{"compound": "ScY2Zn8In", "space_group": "Pmm2", "method": "vdW-DF-C09", "mean density of states in a window of roughly ±0.4 eV centred on E_F [states/eV per atom]": 0.527}
{"compound": "TaSbO5", "space_group": "#63", "method": "vdW-DF-cx", "computed band gap E_g [eV]": 1.0}
{"compound": "NbTi4C2N3", "space_group": "#160", "method": "r2SCAN", "mean density of states in a window of roughly ±0.2 eV centred on E_F [states/eV per atom]": 0.377}
{"compound": "ordered W0.5Mo0.5Co3", "space_group": "#187", "method": "PBE", "formation energy [eV/atom]": -0.1}
{"compound": "titanium monosilicide", "space_group": "#65", "system": "(001) plane strained biaxially by +3%", "method": "PBE", "remark": "without LO-TO splitting", "highest phonon wavenumber at q = 0 (without LO–TO splitting) [cm^-1]": 344}
{"compound": "BeK4PAs", "space_group": "#160", "method": "PBE", "unit-cell parameter a [Å]": 5.663, "c lattice constant [Å]": 25.67, "mass per unit volume [g/cc]": 1.896, "mean distance to the closest neighbouring atom [Å]": 2.786, "d_min(Be–first shell) [Å]": 1.990, "maximum first-shell bond length around beryllium [Å]": 2.096}
{"compound": "Pd4GeV", "space_group": "#187", "method": "MACE-MPA-0 (machine-learned potential)", "volume per atom [A^3/atom]": 15}
{"compound": "Bi5SbTe9", "system": "freestanding sheet, strained +1% along both in-plane axes", "method": "PBEsol", "CBM depth below vacuum [eV]": 4.6}
{"compound": "Co2Ir", "space_group": "#164", "system": "at 20 gigapascals", "method": "PBEsol", "remark": "not the ground state", "volumetric change [%]": -6.269}
{"compound": "AlScLa2O6", "space_group": "#123", "method": "MACE-MPA-0 (machine-learned potential)", "compression modulus [GPa]": 177}
{"compound": "8H-zinc sulfide", "method": "PBEsol", "volume per atom [A^3/atom]": 19, "experimental value": "volume 19.71 Å³/atom (8-layer polytype, diffraction)"}
{"compound": "TaScCl8", "space_group": "#3", "system": "+2% biaxial (001) strain at constant perpendicular cell length", "method": "PBE+D3(BJ)", "static dielectric constant κ": 6}